## tetragonal TiBaO₃ [P4mm, tetragonal]
DFT-PBE results
theoretical band gap: 1.77 eV
experimental value: band gap 3.2 eV (undoped)

## HfO2 [P42/nmc]
HSE06@PBE results
theoretical band gap: 6.40 eV
experimental value: HfO2 (phase not stated): band gap 5.8 eV (approximate value)

## In2WO6 [P42/mnm], (001) surface, 19.3 Å film
DFT-HSE06 results
theoretical band gap: 2.68 eV

## PbSe [Cmcm, orthorhombic]
DFT (LDA) results
theoretical band gap: 0.62 eV
experimental value: PbSe (halite, Fm-3m): band gap 0.27 eV

## WS₂ [P6₃/mmc, hexagonal], 2D sheet, layer count 2
rev-vdW-DF2 results
theoretical band gap: 1.33 eV
experimental value: WS2 (monolayer 1H, P63/mmc): optical gap 2.1 eV (monolayer, 78 K, photoluminescence)

## InAlO3 [R3m], (11-20) surface, 8.1 Å film
DFT-PBEsol results
theoretical band gap: 1.59 eV

## zinc-blende AlAs [F-43m]
PBE+D3(BJ) results
theoretical band gap: 1.44 eV
experimental value: band gap 2.2 eV (zinc blende, 300 K)

## CdPSe₃ [R3̄, rhombohedral]
PBE0@PBE results
theoretical band gap: 2.71 eV
experimental value: band gap 2.28 eV (rhombohedral)

## AgSbTe₂ [R3̄m, rhombohedral]
DFT-PBEsol results
theoretical band gap: 0.00 eV
experimental value: AgSbTe2 (rocksalt, Fm-3m): band gap 0.01 eV

## TiHf₃S₈ [P3̄m1, trigonal]
PBE+D3(BJ) results
theoretical band gap: 0.38 eV

## BiCdO₂Cl [P2₁/m, monoclinic], 2D sheet, layer count 2
DFT (LDA) results
theoretical band gap: 2.90 eV

## Ga3SbAs2 [P3m1]
DFT-PBEsol results
theoretical band gap: 0.00 eV

## Ge2BiSb3Te8 [Pm], sheet, 1 layer
HSE06@PBE results
theoretical band gap: 0.67 eV

## AlGaN₂, slab cut parallel to the (112̄0) plane, ~8 Å thick, outermost Ga replaced by In
DFT-PBEsol results
theoretical band gap: 1.25 eV

## Al₄GaAs₃Sb₂ [R3m, rhombohedral]
DFT-PBE results
theoretical band gap: 0.35 eV

## (100)-oriented Cu₆Pt surface [C2/m, monoclinic], 4.3 Å thick film
DFT-PBE results
theoretical band gap: 0.00 eV

## TiO2, (001) film, about 9 Å thick, with Se for the outermost O
DFT (LDA) results
theoretical band gap: 1.51 eV

## CsCl-type CsBr [Pm3̄m, cubic]
HSE06@PBE results
theoretical band gap: 5.78 eV
experimental value: band gap 7.3 eV (CsCl type, mostly low-temperature values)

## In2Te5 [Cmc21], sheet, 2 layers
HSE06@PBE results
theoretical band gap: 1.41 eV

## Al₄Y₃LaO₁₂ [Im3̄m, cubic]
HSE06@PBE results
theoretical band gap: 4.78 eV

## Co₂Fe₃, slab cut parallel to the (0001) plane, thickness ≈ 8 Å, indexed as {111} in the underlying cubic cell, Ni substituted for the outermost Co
DFT-PBEsol results
theoretical band gap: 0.00 eV

## MoSi₃C₄ [P3m1, trigonal]
rev-vdW-DF2 results
theoretical band gap: 0.00 eV

## (001)-oriented Ta₂MgO₆ surface [P4₂/mnm, tetragonal], 9.2 Å thick film
HSE06@PBE results
theoretical band gap: 4.59 eV
experimental value: bulk Ta2MgO6 (P42/mnm): band gap 4.28 eV (absorption edge in optical transmission)

## (001)-oriented rutile GeO₂ surface, 7.2 Å thick film
DFT-PBEsol results
remark: doubtful
theoretical band gap: 0.53 eV
experimental value: bulk GeO2 (rutile, P42/mnm): band gap 4.6 eV

## γ-InSe [R3m, rhombohedral]
DFT (LDA) results
remark: doubtful: the gap is so narrow that the bands may be crossed or inverted
theoretical band gap: 0.07 eV
experimental value: band gap 1.32 eV (rhombohedral, indirect)

## In3Ga2As5 [Imm2], (100) surface, 4.2 Å film
PBE0 results
theoretical band gap: 2.84 eV

## Ba₂Se₃S [P1, triclinic]
DFT-HSE06 results
theoretical band gap: 1.58 eV

## (100)-oriented RbO surface [Immm, orthorhombic], 10.4 Å thick film
DFT-r2SCAN results
theoretical band gap: 1.48 eV

## Sb₂SeTe₂ [R3̄m, rhombohedral], 2D sheet, layer count 3
DFT-HSE06 results
theoretical band gap: 0.61 eV
experimental value: bulk Sb2SeTe2 (alloy, R-3m): band gap 0.24 eV (300 K, infrared transmission)

## α-cristobalite SiO2 [P43212], (100) surface, 5.1 Å film
HSE06@PBE results
theoretical band gap: 7.46 eV
experimental value: bulk SiO2 (amorphous, fused silica): band gap 8.7 eV

## FeCo, slab cut parallel to the (110) plane, approximately 12 Å thick
DFT (LDA) results
theoretical band gap: 0.00 eV

## SnSSe [Cm, monoclinic], 2D sheet, 1-layer slab
PBE+D3(BJ) results
theoretical band gap: 0.95 eV
experimental value: SnSSe (alloy, P-3m1): band gap 1.59 eV (nanostructure, diffuse reflectance)